DFT results

crystal	symmetry	case	method	remark	computed VBM–CBM gap [eV]	observed
MoFe2Co2	P-1, triclinic	-	r²SCAN	-	0.0	-
Sc4Hf4Co3IrCu4	P-43m, cubic	-	r²SCAN	-	0.0	-
Zr8Au	I4/mmm, tetragonal	-	HSEsol	-	0.0	-
SrIn5(10-10) slab	P6/mmm, hexagonal	9.0 Å thick layer	HSEsol	-	0.0	-
ordered Zr1.5Ti1.5Ir	R32, rhombohedral	-	HSE	-	0.0	-
Rh5CuAl6(001) slab	Immm, orthorhombic	19.1 Å thick layer	GGA-PBEsol	-	0.0	-
K4IBrCl2F4	Amm2, orthorhombic	-	evGW0@r²SCAN	-	6.0	-
Y3CuAl5(10-10) slab	P-62m, hexagonal	18.1 Å thick layer	HSE	-	0.0	-
Hg2Zn2SeTe3(11-20) slab	P3m1, trigonal	6.6 Å thick layer	HSE	-	2.1	-
Ni5Ge	-	(100) film, approximately 11 Å thick	HSE	-	0.0	-
RhZn2Ga(0001) slab	P6_3/mmc, hexagonal	11.9 Å thick layer	HSE12s	-	0.0	-
Sc3RhCo2Ge3(010) slab	Amm2, orthorhombic	11.0 Å thick layer	HISS	-	0.0	-
Ru2O5	C2/m, monoclinic	-	HSE	-	0.0	-
Ti3Ag2Al	P4/mmm, tetragonal	-	HSEsol	-	0.0	-
ScVO3	R-3	(0001) surface, 9.3 Å film	HSE	doubtful	2.1	-
Ta2Mo4BC3	Amm2, orthorhombic	-	GGA-PBEsol	-	0.0	-
AgBrCl	Cm	sheet, 2 layers	HISS	-	0.0	-
CV2(001) slab	Pbcn, orthorhombic	12.5 Å thick layer	HSE	-	0.0	bulk VC0.5 (alloy, orthorhombic, Pbcn): band gap = 0 eV (a metal, no gap)
Cs5HF4	I4/m	-	HSE12s	-	4.5	-
Y3Ir(010) slab	Pnma, orthorhombic	13.8 Å thick layer	HSE	-	0.0	bulk Y3Ir (Pnma): band gap = 0 eV (metallic, no gap)
Ce2Pd2In(100) slab	P4/mbm, tetragonal	7.7 Å thick layer	GGA-PBEsol	-	0.0	-
Ta6PdRhPt4	I4/mmm	-	HISS	-	0.0	-
CaYZn4(100) slab	Immm, orthorhombic	8.8 Å thick layer	EV93	-	0.0	-
Cs2CuAgO2	Fmmm, orthorhombic	-	r²SCAN+D3(BJ)	-	1.5	-
Li2MgNi3H9	P-3m1, trigonal	-	GGA-PBEsol	-	0.0	-
NiMoO4	Cmcm	(110) surface, 9.4 Å film	HISS	-	3.9	bulk NiMoO4 (C2/m): band gap = 2.2 eV
Ir3RhAl4	I4/mmm	(100) surface, 8.4 Å film	HSE12	-	0.0	-
NiWP2	P63/mmc	-	HSE	-	0.0	-
Rb6BiAsS8	P-43m, cubic	-	revTPSS	-	1.3	-
Mg5Zn	R32	(10-10) surface, 9.2 Å film	HISS	-	0.0	-
Nb5S4(101) slab	I4/m, tetragonal	12.5 Å thick layer	r²SCAN	-	0.0	-
orthorhombic IrSi(110) slab	-	8.4 Å thick layer	GGA-PBEsol	-	0.0	-